Crystal & Space group & Case & experiment & Theory & Remark & Result \\
\hline
TiMoC & I-4m2 & -1% biaxial strain in the (001) plane & - & DFT (PBE) & - & mean atomic volume 12.9 Å3/atom \\
t-hafnium(IV) oxide & - & (110)-plane biaxial strain: +1.5% & unstrained HfO2 (P21/c): volume 11.53 Å³/atom (diffraction) & revPBE & - & mean atomic volume 11.8 Å3/atom \\
AlB$_{3}$N$_{4}$ & Imm2, No. 44 & under an applied pressure of 2 GPa & - & PBE+D3(BJ) & - & distance from N to its farthest first-shell neighbor 1.565 Å; relative change in volume ΔV/V$_{0}$ -5.492 % \\
greenockite (cadmium monosulfide) & - & (0001)-plane biaxial strain: +1% & - & Stillinger-Weber (force field) & - & strain energy E$_{s}$ 2.118 meV atom⁻¹; mean in-plane stress σ$_{∥}$ (positive = tensile) 1.344 GPa \\
hcp elemental magnesium & P6$_{3}$/mmc, No. 194 & (11$\bar{2}$0)-plane biaxial strain: -2.4% & - & DFT (PBEsol) & - & out-of-plane strain normal to (11$\bar{2}$0) 1.738 % \\
SrHfO2 & R3m & - & - & vdW-DF-C09 & doubtful & direction-averaged hole mass m$_{h}$ (harmonic mean) 1.612 m₀ \\
GaSc$_{3}$O$_{6}$ (gallium scandium oxide) & R3, No. 146 & under biaxial strain of +1% in the (0001) plane, other dimensions fixed & - & GW (G₀W₀@PBE) & - & calculated direct gap E$_{g}$,dir 6.320 eV \\
Bi$_{8}$Te$_{9}$ (bismuth telluride) & R$\bar{3}$m, No. 166 & - & volume 34.02 Å³/atom (diffraction) & PET-MAD-S 1.6+D3(BJ) (machine-learned potential) & - & mean atomic volume 34.9 Å3/atom \\
Co$_{4}$GeSi$_{3}$ & R3, No. 146 & (0001)-plane biaxial strain: -1.5% & - & GFN1-xTB (tight binding) & - & mean atomic volume 11.4 Å3/atom \\
CsCl-type TiRu & - & (110)-plane biaxial strain: +0.8% & unstrained TiRu (Pm-3m): volume 14.47 Å³/atom (diffraction) & DFT (r2SCAN) & - & mean atomic volume 14.6 Å3/atom \\
calcium dibromide & - & two-dimensional (2D) nanosheet & - & RPBE & - & average in-plane Young's modulus Y$_{2D}$ 19.73 N/m \\
GaBAs$_{2}$ & P$\bar{4}$m2, No. 115 & - & - & PET-OMAD-S (machine-learned potential) & - & mean atomic volume 17.8 Å3/atom \\
zirconium(IV) oxide & P4$_{2}$/nmc, No. 137 & under uniaxial strain of +0.5% in the [001] direction & - & PW91 & - & electron band mass 0.78 m₀ \\
HfW$_{2}$VN$_{2}$ (hafnium tungsten vanadium nitride) & P4mm, No. 99 & under an applied pressure of 2 GPa & - & DFT (LDA) & - & relative change in volume ΔV/V$_{0}$ -0.608 % \\
β-titanium(III) bromide & - & (0001)-plane biaxial strain: +3.6% & unstrained TiBr3 (R-3): volume 28.21 Å³/atom (diffraction) & PBE+D3(BJ) & - & mean atomic volume 29.3 Å3/atom \\
AgGaSTe & Fmmm, No. 69 & under an applied pressure of 1 GPa & - & DFT (r2SCAN) & - & mean atomic volume 22.3 Å3/atom \\